Computed values

Al5TaTi2 (Pmm2, No. 25) by r2SCAN -> density of states within about 0.2 eV of the Fermi level 0.426 states/eV per atom
Ge5Si2C (Cmm2), at 12 GPa by r2SCAN -> longest distance from C to its first shell of neighbours 2.046 Å, change in volume -9.705 %
Al2InZnSr (Imm2, No. 44), on the lattice of SrZnInGa2 by optB86b-vdW -> density of states within about 0.2 eV of the Fermi level 0.280 states/eV per atom
monoclinic TiNi by PET-OMAD-S (machine-learned potential) (remark: without LO-TO splitting) -> top optical phonon 257 cm⁻¹
N2Se3O (Cc, No. 9) by rVV10 -> computed band gap 1.45 eV
SiAsH (R3m) by RPA@r2SCAN -> energy of formation -0.01 eV per atom
L12 FePt3 (Pm-3m), -1.5% uniaxial strain along [110] by r2SCAN (remark: not the ground state) -> density of states within about 0.2 eV of the Fermi level 0.719 states/eV per atom, mean Fermi velocity 4.281 10⁵ m/s, spin polarisation near the Fermi level -24.76 %, largest spin moment on one atom 3.568 μB, energy relative to the unstrained cell 2.672 meV/atom, uniaxial stress, positive in tension -4.183 GPa [experiment: unstrained FePt3 (Pm-3m): ordered moment = 3.3 μB (for Fe, neutron diffraction)]
ZrIn2Ga (I4/mmm), at 0.5 GPa by r2SCAN-L -> density of states within about 0.2 eV of the Fermi level 0.301 states/eV per atom, mean Fermi velocity 7.316 10⁵ m/s